TiMn2 (P63/mmc), -1.5% biaxial strain in the (0001) plane | r2SCAN | lattice constant a: 4.629 Å | lattice constant c: 7.884 Å | density: 7.163 g/cm³ | mean distance to the nearest neighbour: 2.429 Å | shortest distance from Ti to its first shell of neighbours: 2.718 Å | longest distance from Ti to its first shell of neighbours: 2.944 Å; vs lab value: unstrained TiMn2 (MgZn2 type, P63/mmc): a = 4.831, c = 7.939 Å (X-ray diffraction)
InGaAlN3 (No. 156) | PBEsol | lattice constant a: 3.259 Å | lattice constant c: 8.082 Å | density: 5.665 g/cm³ | mean distance to the nearest neighbour: 1.949 Å | shortest distance from Ga to its first shell of neighbours: 1.952 Å | longest distance from Ga to its first shell of neighbours: 1.985 Å
Mn2SnS4 (No. 65), +1.2% biaxial strain parallel to (001) | PBEsol | lattice constant a: 7.224 Å | lattice constant b: 10.33 Å | lattice constant c: 3.586 Å | density: 4.428 g/cm³ | mean distance to the nearest neighbour: 2.547 Å | shortest distance from S to its first shell of neighbours: 2.545 Å; vs lab value: Mn2SnS4 (Cmmm): a = 7.407, b = 10.475, c = 3.667 Å (single crystal, single-crystal and powder X-ray diffraction, on the paper's own axes); unstrained Mn2SnS4 (tetragonal): density 4.15 g/cm³ (calculated from X-ray cell)
RhF3 (No. 167) | PBE | lattice constant a: 4.998 Å | lattice constant c: 13.77 Å | density: 5.349 g/cm³ | mean distance to the nearest neighbour: 2.004 Å; vs lab value: a = 4.87, c = 13.55 Å
rhombohedral LaFeO3 (No. 167) | PBE | lattice constant a: 5.622 Å | lattice constant c: 13.47 Å | density: 6.556 g/cm³ | mean distance to the nearest neighbour: 2.093 Å | shortest distance from La to its first shell of neighbours: 2.395 Å | longest distance from La to its first shell of neighbours: 2.395 Å; vs lab value: LaFeO3 (orthorhombic perovskite, Pbnm setting, Pnma): density 6.656 g/cm³ (X-ray density)
Ti2CSn MAX phase (P63/mmc) | PBEsol | lattice constant a: 3.140 Å | lattice constant c: 13.63 Å | density: 6.463 g/cm³ | mean distance to the nearest neighbour: 2.325 Å | shortest distance from Ti to its first shell of neighbours: 2.123 Å | longest distance from Ti to its first shell of neighbours: 2.123 Å; vs lab value: a = 3.163, c = 13.679 Å (211 MAX phase), density 6.36 g/cm³ (211 MAX phase, theoretical density from lattice parameters)
wurtzite InP | PBE | lattice constant a: 4.208 Å | lattice constant c: 6.905 Å | density: 4.572 g/cm³ | mean distance to the nearest neighbour: 2.579 Å; vs lab value: InP (F-43m): density 4.79 g/cm³ (theoretical density); InP (P63mc): a = 4.142, c = 6.801 Å (nanostructure, X-ray diffraction)
Ti5NbN6 (No. 12), -1.5% biaxial strain parallel to (001) | PBEsol | lattice constant a: 9.787 Å | lattice constant b: 2.950 Å | lattice constant c: 8.486 Å | density: 6.189 g/cm³ | mean distance to the nearest neighbour: 2.082 Å | shortest distance from Nb to its first shell of neighbours: 2.151 Å
1T-HfSe2, at p = 3 GPa | r2SCAN+D3(BJ) | lattice constant a: 3.699 Å | lattice constant c: 5.929 Å | density: 7.953 g/cm³ | mean distance to the nearest neighbour: 2.647 Å | shortest distance from Se to its first shell of neighbours: 2.647 Å | longest distance from Se to its first shell of neighbours: 2.647 Å; vs lab value: HfSe2 (P-3m1) at ambient pressure: density 7.46 g/cm³; HfSe2 (hexagonal, P-3m1) at ambient pressure: a = 3.75 Å
Sn3PO4F3 (No. 146) | PBE | lattice constant a: 12.33 Å | lattice constant c: 4.725 Å | density: 4.069 g/cm³ | mean distance to the nearest neighbour: 1.862 Å | shortest distance from F to its first shell of neighbours: 2.116 Å | longest distance from F to its first shell of neighbours: 2.323 Å; vs lab value: a = 11.87, c = 4.69 Å (diffraction)
Ca4Cr3O10 (No. 139) | PBE+U | lattice constant a: 3.855 Å | lattice constant c: 26.46 Å
Ti8Si5Ge3 (No. 8), at p = 2 GPa | PBE | lattice constant a: 9.906 Å | lattice constant b: 7.802 Å | lattice constant c: 6.622 Å | density: 5.039 g/cm³ | mean distance to the nearest neighbour: 2.524 Å | shortest distance from Ti to its first shell of neighbours: 2.500 Å